First-principles data

Formula; Symmetry; System; measured; Theory; Remark; net magnetic moment μ [μB per atom]
MnFeAu4Pd3; P-1; ordered P-1 structure with 67% unlike-atom pairs; -; DFT-PBEsol; -; 0.9
rhombohedral ErOF; -; -; -; rVV10; -; 1.0
Rb3MnO4; I-42m; at 2 GPa; -; DFT-r2SCAN; -; 0.2
Co3Ni; P63/mmc; at 8 GPa; -; optB86b-vdW+SOC; -; 1.3
CuCr5Se8; F-43m; (001) in-plane biaxial strain of +1.2%; -; DFT-r2SCAN; -; 1.1
Nb3Fe8Zn; P3m1; -; -; SCAN+rVV10; not the ground state; 1.1
V4S5Se2Te; P3m1; -; -; HSE06+D3(BJ); -; 0.4
Hf2VS6; R-3; -; -; PBEsol+SOC; -; 0.1
SrCr2NiF8; Cmmm; -; -; DFT-HSE06; -; 0.8
Mn3Sn; Fm-3m; uniaxially strained by -4.5% along [001]; -; PBEsol+SOC; "not the ground state; doubtful"; 0.3
RbCo3O6; C2/m; (010) in-plane biaxial strain of +2%; -; PBEsol+SOC; -; 0.2
FeCoPd6; P4/mmm; biaxially strained by -2.25% in the (001) plane, cell otherwise fixed; -; MS-B86bl; -; 0.9
Co2InGe; Fm-3m; -; -; DFT-PBEsol; -; 0.3
ErSeI; Pmmn; -; -; r2SCAN+D3(BJ); not the ground state; 1.0
Pt2FeNi; Imm2; -; -; HSEsol; -; 1.3
VAu4; C2/m; +3.6% shear strain between [010] and [100]; unstrained VAu4 (I4/m): saturation moment per atom = 0.2013 μB (pulsed-field magnetization); DFT-PBEsol; -; 0.0
UBiTe; P4/nmm; -; saturation moment per atom = 0.7333 μB (single crystal, along c, 2 K, VSM magnetisation against field); HISS; -; 1.0
Rb2Ag3CrO4; Ibam; -; -; DFT-r2SCAN; -; 0.2
Ti3MoCo2; P-3m1; -; -; DFT-PBEsol; -; 0.0
CuGeF6; P-1; -; -; WC; -; 0.1
VCo2; Immm; -; -; DFT-r2SCAN; doubtful; 0.8
UPd2Si2; I4/mmm; -; -; AM05+SOC; -; 0.0
CrMoN2; P4/mmm; -; -; DFT (LDA); -; 0.5
Mn2GeAl; P4/mmm; -; -; DFT (LDA); -; 0.7
KNdO2; R-3m; lattice parameters set to RbNdO2 values; -; DFT-PBEsol; -; 0.8
VBr2I; Ama2; spins up-down-up-down; -; vdW-DF2; -; 0.0
Mn2NbS4; C2/m; -; -; TM; -; 0.7
Co2PtNi3; R-3m; -; -; DFT (LDA); -; 0.9
TiFe2Al; P4/mmm; -; TiFe2Al (phase not stated): saturation moment per atom = 0.0275 μB (4.2 K); BEEF-vdW; -; 0.2
CrPt6Tl; P4/mmm; -; -; DFT-PBEsol; -; 0.3
CrWN2; Cm; (001) in-plane biaxial strain of -1.5%; -; DFT-PBEsol; -; 0.0
L21 MnPd2Sn; -; -; net moment = 1.06 μB/atom; DFT-PBEsol; -; 1.0